DFT results

Within WC, CoPdFeNi (space group P31m, No. 157) (remark: doubtful: it includes the strain energy of another functional's geometry) is found to have a mixing energy relative to NiFe2Co and NiPd2Co in the P-6m2 structure of -24.85 meV per atom.

Within DFT (PBEsol), In3PAs2(11-20) (space group P3m1, No. 156) (slab thickness = 4.2 Å) is found to have a surface energy σ of 0.48 J/m^2.

Within PET-OMAD-S (machine-learned potential), Ti2GaAl (space group Pmmm) is found to have a mean atomic volume of 15.4 Å³/atom.

A Ga substitutional on Sn (GaSn) (site 1 of 3) in tin carbide (space group P63mc, No. 186) (4.17% Ga-doped) was studied in DFT (PBE), where its lattice parameter a equals 3.582 Å, its lattice parameter c equals 17.59 Å, its average distance from the dopant site to its 4 nearest neighbors equals 2.103 Å and its volume change per atom equals -0.929 %.

delafossite LaCuO2 (space group R-3m) was studied in DFT (PBEsol), where its mean atomic volume equals 17.8 Å³/atom. In experiments on it, the volume is 18.10 Å³/atom (diffraction).

Within DFT (PBEsol), Bi3SbSe3Te3(010) (space group Cm, No. 8) (slab thickness = 8.5 Å) is found to have a surface energy σ of 0.42 J/m^2.

ordered W0.5Mo0.5(100) (space group Cmmm, No. 65) (slab thickness = 6.3 Å) was studied in PET-OMat-S (machine-learned potential), where its surface energy σ equals 3.49 J/m^2.

Within DFT (PBE), titanium dioxide-II (space group Pbcn, No. 60) is found to have a lattice parameter a of 4.583 Å, a lattice parameter b of 5.575 Å and a lattice parameter c of 4.931 Å. Experimentally, it has a = 4.531, b = 5.501, c = 4.906 Å (powder, on the paper's own axes).

O substituting for N (site 2 of 3) in Hf3CN2 (space group P2/m) (1 in 8) was studied in DFT (r2SCAN), where its mean density of states in a window of roughly ±0.4 eV centred on EF equals 0.257 states/eV per atom.

Within DFT (PBE), a Nb substitutional on Ti (NbTi) (site 2 of 2) in ordered Hf0.25Ti0.75O2 (space group P-4m2, No. 115) (8.33% Nb-doped) (remark: doubtful) is found to have a total spin magnetic moment of the cell of 0.335 μ_B and a largest single-site spin moment (m_max) of 0.054 μ_B.

Within HSEsol, a sheet of GeSSe (space group P3m1) (4 layers) (remark: doubtful: the step to a band edge, which was taken from another method's bands, may not hold here) is found to have an ionization energy of 5.58 eV.

A slab cut parallel to the (001) plane of nickel hydride (thickness of about 9 Å, with substitution of the outermost Ni by Co) was studied in DFT-LDA, where its vacuum work function equals 5.14 eV.

Within DFT (PBE), MoWTa(110) (space group I4mm, No. 107) (slab thickness = 6.7 Å) is found to have a mean density of states in a window of roughly ±0.2 eV centred on EF of 0.974 states/eV per atom.

Ni4Ti4Si3Ge (space group Pm, No. 6) was studied in DFT (PBE), where its mean atomic volume equals 13.4 Å³/atom.

yttria (space group R-3c, No. 167) was studied in DFT (PBEsol), where its lattice parameter a equals 5.753 Å and its lattice parameter c equals 14.94 Å.

AuLa(010) (space group Cmcm, No. 63) (slab thickness = 11.4 Å) was studied in SevenNet-0 (machine-learned potential), where its surface energy σ equals 0.39 J/m^2.

Within PET-OMat-S (machine-learned potential), In2Ni3Sb2 (space group C2/m, No. 12) is found to have a mean atomic volume of 18.2 Å³/atom.

Within MACE-MPA-0 (machine-learned potential), a Co substitutional on Cu (CoCu) in Al3CuPt (space group P3m1, No. 156) (on 1 of 6 sublattice sites) is found to have a substitutional energy of -0.92 eV.

Within MACE-MPA-0+D3(BJ) (machine-learned potential), an Ag substitutional on Cd (AgCd) in cadmium telluride (space group I-4m2, No. 119) (biaxial ε∥ = +0.75% on (001), doping level 1/16) (remark: doubtful) is found to have a substitutional energy of 0.64 eV.

indium(III) oxide(001) (space group C2/c, No. 15) (slab thickness = 7.9 Å) was studied in HSE06@PBE, where its calculated band-gap energy equals 2.85 eV. Experimentally, bulk In2O3 (Ia-3) has a band gap of 2.8 eV (indirect).

SnSi2Ge3(100) (space group Pmn21, No. 31) (4.0 Å slab, dangling bonds saturated with H) was studied in DFT (r2SCAN), where its excess energy per unit surface area vs. the bulk and free H2 molecules equals 0.245 J/m^2.

Within HSEsol, Ga2BSbAs2(11-20) (space group P3m1, No. 156) (slab thickness = 9.7 Å) is found to have a calculated minimum direct band gap of 1.433 eV.

GeSi2N4 (space group Cc, No. 9) was studied in DFT (PBEsol), where its calculated band-gap energy equals 3.39 eV.

ZnPbS2 (space group R3m, No. 160) was studied in GLLB-SC, where its hole effective mass (harmonic mean over directions) equals 0.749 m_0.

Within rigid-ion Morse (force field), Ti3Zn2O8(0001) (space group R-3m, No. 166) (slab thickness = 9.4 Å) is found to have a surface energy σ of 0.69 J/m^2.

BiSnCu2 (space group P-6m2, No. 187) was studied in optB88-vdW, where its mean density of states in a window of roughly ±0.2 eV centred on EF equals 0.420 states/eV per atom, its G_VRH equals 23.54 GPa, its Hill-averaged Young's modulus equals 63.49 GPa, its C11 equals 91.58 GPa, its C12 equals 63.32 GPa and its C13 equals 50.21 GPa.

The (010) surface of MgSb2 (space group P21/m) (10.1 Å film) was studied in DFT (PBEsol), where its surface energy σ equals 0.52 J/m^2.

A Ta substitutional on Re (TaRe) in cubic rhenium trioxide (on 1 of 8 sublattice sites) was studied in r²SCAN+SOC (remark: doubtful: it includes the strain energy of another functional's geometry), where its substitutional energy equals -3.74 eV.

Within PBE+D3, a Cu substitutional on Zn (CuZn) in ordered Mg0.25Zn0.75O (space group P-43m, No. 215) (16.7% Cu-doped) is found to have a total spin magnetic moment of the cell of 1 μ_B and a largest single-site spin moment (m_max) of 0.758 μ_B.

Within DFT-LDA, NiHfGeSi(100) (space group Pmn21, No. 31) (slab thickness = 7.8 Å) is found to have a mean density of states in a window of roughly ±0.2 eV centred on EF of 0.450 states/eV per atom.

Within revPBE, ordered HgSe0.5Te0.5(11-20) (space group P3m1, No. 156) (slab thickness = 9.1 Å) is found to have a conduction band minimum below the vacuum level of 4.42 eV.

Within HSE06@PBE, B3Al2As5(100) (space group C2, No. 5) (slab thickness = 12.4 Å) is found to have a calculated band-gap energy of 1.42 eV.